* ordered In0.25Al0.75Sb0.5As0.5 [R3m]: vdW-DF2 (remark: without LO-TO splitting) maximum zone-center phonon frequency (no LO-TO splitting) 325 cm⁻¹
* HfPtSi [Pnma]: r2SCAN meta-GGA (remark: without LO-TO splitting) maximum zone-center phonon frequency (no LO-TO splitting) 398 cm⁻¹
* Ruddlesden-Popper Ba2ZrO4 [I4/mmm], -1.5% biaxial strain in the (001) plane: HSE06 hybrid DFT (remark: without LO-TO splitting) maximum zone-center phonon frequency (no LO-TO splitting) 560 cm⁻¹
* MgCdO2 [Pmmn]: DFT (PBEsol) (remark: without LO-TO splitting) maximum zone-center phonon frequency (no LO-TO splitting) 502 cm⁻¹
* ZnS [P3m1]: r2SCAN meta-GGA (remark: without LO-TO splitting) maximum zone-center phonon frequency (no LO-TO splitting) 342 cm⁻¹ [experimental value: ZnS (F-43m): highest zone-centre phonon 276.9 cm⁻¹ (inelastic neutron scattering at room temperature)]
* Ca3GeS4 [Pmm2]: PET-OMat-S (machine-learned potential) (remark: without LO-TO splitting) maximum zone-center phonon frequency (no LO-TO splitting) 268 cm⁻¹
* CaAu3SnGe [P-6m2]: HSE06 hybrid DFT (remark: without LO-TO splitting) maximum zone-center phonon frequency (no LO-TO splitting) 168 cm⁻¹
* H5NCl2 [Imm2], 8 GPa: r2SCAN+D3(BJ) (remark: without LO-TO splitting) maximum zone-center phonon frequency (no LO-TO splitting) 3300 cm⁻¹
* ordered LiGaS1.5Se0.5 [C2]: r2SCAN meta-GGA (remark: without LO-TO splitting) maximum zone-center phonon frequency (no LO-TO splitting) 376 cm⁻¹
* Au8OF6 [R-3]: HSE06 hybrid DFT (remark: without LO-TO splitting) maximum zone-center phonon frequency (no LO-TO splitting) 469 cm⁻¹
* MgCdHgSnO4 [Cm]: PET-OMat-S (machine-learned potential) (remark: without LO-TO splitting) maximum zone-center phonon frequency (no LO-TO splitting) 545 cm⁻¹
* CdAl2SeTe3 [P1]: DFT (PBEsol) (remark: without LO-TO splitting) maximum zone-center phonon frequency (no LO-TO splitting) 344 cm⁻¹
* YRu2Ga2C [P4/mmm], on the lattice of YFe2Ga2C: r2SCAN meta-GGA (remark: without LO-TO splitting) maximum zone-center phonon frequency (no LO-TO splitting) 732 cm⁻¹
* Ti2Sn [P6_3/mmc], (0001)-plane biaxial strain: -1.5%: HSE12 (remark: without LO-TO splitting) maximum zone-center phonon frequency (no LO-TO splitting) 300 cm⁻¹
* Hg2Zn5S5Te2 [R3m]: r2SCAN meta-GGA (remark: without LO-TO splitting) maximum zone-center phonon frequency (no LO-TO splitting) 330 cm⁻¹
* MoPt [P4/mmm]: MACE-MPA-0 (machine-learned potential) (remark: without LO-TO splitting) maximum zone-center phonon frequency (no LO-TO splitting) 168 cm⁻¹
* ordered CuIn0.5Ga0.5Se2 [I-4], uniaxial strain ε = +1% along [110]: r2SCAN meta-GGA (remark: without LO-TO splitting) maximum zone-center phonon frequency (no LO-TO splitting) 232 cm⁻¹
* Ga2AlB2As5 [R3m]: DFT (PBEsol) (remark: without LO-TO splitting) maximum zone-center phonon frequency (no LO-TO splitting) 650 cm⁻¹
* TiNb2Ru [F-43m], 9 GPa: DFT (PBEsol) (remark: without LO-TO splitting) maximum zone-center phonon frequency (no LO-TO splitting) 284 cm⁻¹
* MgZrCo [Cmcm], 3 GPa: PET-OMat-S (machine-learned potential) (remark: without LO-TO splitting) maximum zone-center phonon frequency (no LO-TO splitting) 295 cm⁻¹
* CaMgAgY [F-43m], uniaxial strain ε = +2.4% along [110]: HSE06 hybrid DFT (remark: without LO-TO splitting) maximum zone-center phonon frequency (no LO-TO splitting) 224 cm⁻¹
* SbSO [I4/mmm]: PET-MAD-S 1.6 (machine-learned potential) (remark: without LO-TO splitting) maximum zone-center phonon frequency (no LO-TO splitting) 532 cm⁻¹
* K2LiTlCl6 [Fm-3m]: DFT (PBEsol) (remark: without LO-TO splitting) maximum zone-center phonon frequency (no LO-TO splitting) 283 cm⁻¹
* ordered Cd0.25Hg0.75S [P-43m], cell parameters taken from MgHg3S4: DFT (PBEsol) (remark: without LO-TO splitting) maximum zone-center phonon frequency (no LO-TO splitting) 287 cm⁻¹
* ordered In0.25Al0.75P0.5Sb0.5 [Cm]: SevenNet-0 (machine-learned potential) (remark: without LO-TO splitting) maximum zone-center phonon frequency (no LO-TO splitting) 367 cm⁻¹
* Mg2Pb3S4Se [R3m]: PET-OMAD-S (machine-learned potential) (remark: without LO-TO splitting) maximum zone-center phonon frequency (no LO-TO splitting) 331 cm⁻¹
* TeI3 [Cm], cell parameters taken from TeBr3: r2SCAN+D3(BJ) (remark: without LO-TO splitting) maximum zone-center phonon frequency (no LO-TO splitting) 192 cm⁻¹
* BaPtZnAl2 [I4mm]: HSE06 hybrid DFT (remark: without LO-TO splitting) maximum zone-center phonon frequency (no LO-TO splitting) 271 cm⁻¹
* InGa3AlAs2Sb3 [Cm], at 3 GPa: r2SCAN meta-GGA (remark: without LO-TO splitting) maximum zone-center phonon frequency (no LO-TO splitting) 345 cm⁻¹
* La2CoNiO6 [R-3], +2.4% shear deformation between [11-20] and [1-100]: r2SCAN meta-GGA (remark: without LO-TO splitting) maximum zone-center phonon frequency (no LO-TO splitting) 584 cm⁻¹
* BaMgPH [P6_3mc], (0001)-plane biaxial strain: -2%: r2SCAN meta-GGA (remark: without LO-TO splitting) maximum zone-center phonon frequency (no LO-TO splitting) 1200 cm⁻¹
* Ba2CaWO6 [C2/m]: r2SCAN meta-GGA (remark: without LO-TO splitting) maximum zone-center phonon frequency (no LO-TO splitting) 830 cm⁻¹ [experimental value: Ba2CaWO6 (I4/m): highest zone-centre phonon 834 cm⁻¹ (powder, Raman)]